Simulation summary

At the DFT-HSE06 level, In₂GaAsP₂ (No. 119) (remark: without LO-TO splitting) shows a highest zone-center phonon of 339 cm⁻¹.

According to DFT-PBEsol, NbNiB (No. 189) (remark: without LO-TO splitting) has a highest zone-center phonon of 548 cm⁻¹.

At the r²SCAN+D3(BJ) level, HfZrSnS6 (Cm) (+2% biaxial strain in the (001) plane) (remark: without LO-TO splitting) shows a highest zone-center phonon of 332 cm⁻¹.

At the DFT-HSE06 level, AlCoRhNi (No. 47) (remark: doubtful: it relaxed to a cell whose proportions differ from the given one's by over 8%; without LO-TO splitting) shows a highest zone-center phonon of 322 cm⁻¹.

At the DFT-PBEsol level, ZnHg₃S₄ (No. 160) (remark: without LO-TO splitting) shows a highest zone-center phonon of 317 cm⁻¹.

At the PET-MAD-S 1.6 (machine-learned potential) level, AgInTe2 (I-42d) (+2.25% uniaxial strain along [110]) (remark: without LO-TO splitting) shows a highest zone-center phonon of 162 cm⁻¹. In experiments on unstrained AgInTe2 (I-42d), the highest zone-centre phonon is 168 cm⁻¹ (far-infrared reflectivity).

According to PET-OMat-S+D3(BJ) (machine-learned potential), RbAgTe (No. 194) (remark: without LO-TO splitting) has a highest zone-center phonon of 140 cm⁻¹.

According to DFT-PBEsol, Ta4SbC2As (P-6m2) (remark: without LO-TO splitting) has a highest zone-center phonon of 651 cm⁻¹.

According to rVV10, Ti₂Mo₂S₅Se₃ (No. 156) (+3.38% shear strain between [11-20] and [1-100]) (remark: without LO-TO splitting) has a highest zone-center phonon of 413 cm⁻¹.

According to MACE-MPA-0 (machine-learned potential), WRu₃N₄ (No. 25) (remark: without LO-TO splitting) has a highest zone-center phonon of 567 cm⁻¹.

According to DFT-PBEsol, In₂Ga₂AsP₂Sb (No. 3) (-1% biaxial strain in the (100) plane) (remark: without LO-TO splitting) has a highest zone-center phonon of 315 cm⁻¹.

At the PBEsol+D3(BJ) level, NaLiS (No. 216) (remark: without LO-TO splitting) shows a highest zone-center phonon of 309 cm⁻¹.

At the DFT-PBEsol level, InGa₂Al₃As₆ (No. 156) (on the lattice of InGa2Al3P6) (remark: without LO-TO splitting) shows a highest zone-center phonon of 421 cm⁻¹.

According to MACE-MPA-0 (machine-learned potential), Ba₂OsBiO₆ (No. 148) (remark: not the ground state; without LO-TO splitting) has a highest zone-center phonon of 664 cm⁻¹.

According to DFT (LDA), Ca2N2S (C2/c) (+1.6% uniaxial strain along [010]) (remark: without LO-TO splitting) has a highest zone-center phonon of 1605 cm⁻¹.

According to HISS, NiAlSb (No. 216) (remark: without LO-TO splitting) has a highest zone-center phonon of 244 cm⁻¹.